Simulation summary

With HSE06 hybrid DFT, we obtain for CsHSe in P2₁/m, No. 11 a crystallographic density Dx of 3.357 g/cc, an avg. NN distance rNN of 2.094 angstrom, an a-axis length of 5.012 angstrom, a lattice constant b of 5.662 angstrom, a length of lattice vector c of 7.563 angstrom and a cell angle beta (conventional cell) of 101.1 degrees. With rVV10, we obtain for LaFClI in R3m, No. 160 (+0.75% biaxial strain in the (0001) plane) a lowest optical-branch frequency at the BZ center (negative for an imaginary mode) of 76.10 cm⁻¹. In experiments on unstrained CdS (P63mc), the volume is 25.12 Å³/atom (diffraction). Calculations on greenockite (CdS) (-2% uniaxial strain along [0001]) with MACE-MPA-0 (machine-learned potential) yield a mean atomic volume of 26.1 A^3/atom. With DFT-LDA, we obtain for lead cadmium iodide (Pb₂CdI₆) in P3̄1m, No. 162 (-1.5% biaxial strain in the (0001) plane) a total energy per atom referenced to zero strain of 2.011 meV atom⁻¹ and a mean in-plane normal stress in the tension-positive convention of -0.578 GPa. With r2SCAN meta-GGA, we obtain for Al₇P₂As₃Sb₂ in R3m, No. 160 a lowest optical-branch frequency at the BZ center (negative for an imaginary mode) of 38.58 cm⁻¹. With PET-OMat-S (machine-learned potential), we obtain for intermetallic Ga₄Sn in C2/m, No. 12 (remark: doubtful: it relaxed to a cell whose proportions differ from the given one's by over 8%) a ΔEf of 0.05 eV/atom. With r2SCAN meta-GGA, we obtain for calcium hafnium nitride (CaHfN₂) in I4₁/amd, No. 141 a lowest optical-branch frequency at the BZ center (negative for an imaginary mode) of -206.2 cm⁻¹. With r2SCAN meta-GGA, we obtain for intermetallic Co₄Ti₃Al in Im3̄m, No. 229 a lowest optical-branch frequency at the BZ center (negative for an imaginary mode) of 177.3 cm⁻¹.